Calculated properties

* B3 LiCl: SevenNet-0 (machine-learned potential) longitudinal speed of sound in a polycrystal 4.383 km/s, transverse speed of sound in a polycrystal 2.138 km/s, elastic Debye temperature 258.8 K [measured: LiCl (Fm-3m): Debye temperature = 422 K (calorimetric, low-temperature limit); LiCl (rock salt, Fm-3m): longitudinal speed of sound = 5.273 km/s (295 K, Hill average of measured single-crystal constants, ultrasonic pulse), transverse speed of sound = 3.046 km/s (295 K, Hill average of single-crystal constants, ultrasonic pulse)]
* antifluorite Mg₂Si: GGA-PBEsol longitudinal speed of sound in a polycrystal 7.642 km/s, transverse speed of sound in a polycrystal 4.784 km/s, elastic Debye temperature 568.2 K [measured: Debye temperature = 578 K (from elastic constants, from measured elastic constants)]
* hcp Co: GGA-PBEsol longitudinal speed of sound in a polycrystal 6.538 km/s, transverse speed of sound in a polycrystal 3.573 km/s, elastic Debye temperature 544.7 K [measured: longitudinal speed of sound = 5.732 km/s, transverse speed of sound = 3.04 km/s, Debye temperature = 445 K (low-temperature value)]
* Rb₂PbCuBr₆ [Fm3̄m, #225]: PET-OMat-S (machine-learned potential) longitudinal speed of sound in a polycrystal 2.778 km/s, transverse speed of sound in a polycrystal 1.295 km/s, elastic Debye temperature 134.1 K